| compound | symmetry | case | method | remark | result | experiment |
|---|---|---|---|---|---|---|
| Mg₂SSe₅Zn₄ | #1 | - | PET-OMat-S (machine-learned potential) | - | volume per atom 24 Å³/atom | - |
| CoNi2Sn | P4/mmm | on the lattice of RhNi2Sn | DFT-LDA | - | average DOS within approximately ±0.2 eV of the Fermi level 1.295 states/eV per atom; Fermi-surface average of vF 1.382 10⁵ m/s; spin polarisation near the Fermi level -70.34 %; largest on-site spin moment 0.852 μ_B | - |
| MnTe₄Ti | #164 | - | rev-vdW-DF2+SOC | - | average DOS within approximately ±0.2 eV of the Fermi level 0.606 states/eV per atom; largest on-site spin moment 2.780 μ_B; magnitude of the largest atomic orbital magnetic moment 0.074 μ_B | - |
| As₃Cu₂RbZn₂ | #115 | - | PET-OMat-S (machine-learned potential) | - | lowest q = 0 optical phonon frequency ν_opt (minus sign if imaginary) 46.12 1/cm | - |
| ordered Mg₀.₇₅Zn₀.₂₅S₀.₂₅Te₀.₂₅Se₀.₅ | #38 | - | r²SCAN | - | lowest q = 0 optical phonon frequency ν_opt (minus sign if imaginary) 47.91 1/cm | - |
| ordered Hf₀.₅Zr₀.₅Mo₂O₈ | #5 | - | GLLB-SC | - | average electron effective mass 1.96 m₀ | - |
| α-O₂Te | #92 | +3% biaxial strain in the (001) plane | SCAN+rVV10 | - | lowest photon energy hν with α ≥ 10 μm⁻¹ 3.530 eV; power reflection coefficient at 589 nm 18.30 %; index of refraction at 589 nm 2.495; optical constant k at λ = 589 nm 0.000; index of refraction at 193 nm 1.794; optical constant k at λ = 193 nm 1.354 | unstrained O2Te (P41212): refractive index = 2.26 (at 633 nm) |
| Cu₂F₆RbTl | #97 | at 4 GPa | PBEsol+D3(BJ) | - | average DOS within approximately ±0.2 eV of the Fermi level 0.318 states/eV per atom | - |
| AlBZr₂ | #166 | - | HSE | - | calculated bandgap 0.0 eV | - |
| Al₂BaS₄ | #97 | - | PET-MAD-S 1.6 (machine-learned potential) | - | G_VRH 22.04 GPa; isotropic Young's modulus in the Voigt–Reuss–Hill (VRH) scheme 54.83 GPa; C11 58.29 GPa; C12 19.23 GPa; C13 16.79 GPa; C33 108.7 GPa | - |
| GeMgTe₂ | #123 | - | GGA-PBEsol | - | ΔEf -0.5 eV/atom | - |
| IKNiO₆ | #149 | -1.2% uniaxial strain along [0001] | r²SCAN | doubtful | average electron effective mass 3.65 m₀ | - |
| ordered InP₀.₆As₀.₄ | #5 | - | r²SCAN | - | average of the 4 shortest interatomic distances from the In site 2.592 Å | - |
| Ge₂Pu | #191 | - | MACE-MPA-0 (machine-learned potential) | not the ground state | ΔEf -0.4 eV/atom | - |
| Cd₃Ru₂Y | #191 | at 15 GPa | r²SCAN | - | volume per atom 18 Å³/atom | - |
| L12 GeNi₃ | - | - | HSE | - | average DOS within approximately ±0.2 eV of the Fermi level 0.357 states/eV per atom; Fermi-surface average of vF 1.805 10⁵ m/s; G_VRH 91.03 GPa; isotropic Young's modulus in the Voigt–Reuss–Hill (VRH) scheme 238.8 GPa; C11 296.6 GPa; C12 168.7 GPa | C11 = 263 GPa (L12), C12 = 143 GPa (single crystal) |
| CuMnNi₆ | #123 | - | MACE-MPA-0 (machine-learned potential) | - | ΔEf 0.0 eV/atom | - |
| CrSbZr | #62 | - | HISS | - | calculated bandgap 0.0 eV | - |
| BCuRh₂Sc | #123 | - | PET-OMat-S (machine-learned potential) | without LO-TO splitting | highest optical phonon frequency at Γ 601 1/cm | - |
| Nb3Au2 | I4/mmm | - | HSE | - | C33 284.3 GPa; C44 46.91 GPa; Poisson's ratio from the Hill-averaged bulk and shear moduli 0.358; polycrystalline longitudinal sound velocity 4.604 km s⁻¹; transverse elastic wave velocity in the polycrystal 2.168 km s⁻¹; Debye temperature ΘD from the average sound velocity 279.6 K | - |
| C₃N₂Ti₆ | #12 | - | GGA-PBEsol | - | volume per atom 11 Å³/atom | - |
| CsCl-type NpAs | Pm-3m | - | r²SCAN | - | volume per atom 23 Å³/atom | NpAs (Fm-3m): volume = 24.67 Å³/atom (diffraction) |
| ordered Cd₀.₂Hg₀.₈Se₀.₂Te₀.₈ | #44 | -3% biaxial strain in the (001) plane, other dimensions held | HSE | - | calculated bandgap 0.2 eV | - |
| Ta2Se5 | Cmmm | - | SCAN | doubtful: it includes the strain energy of another functional's geometry | ΔEf -0.4 eV/atom | - |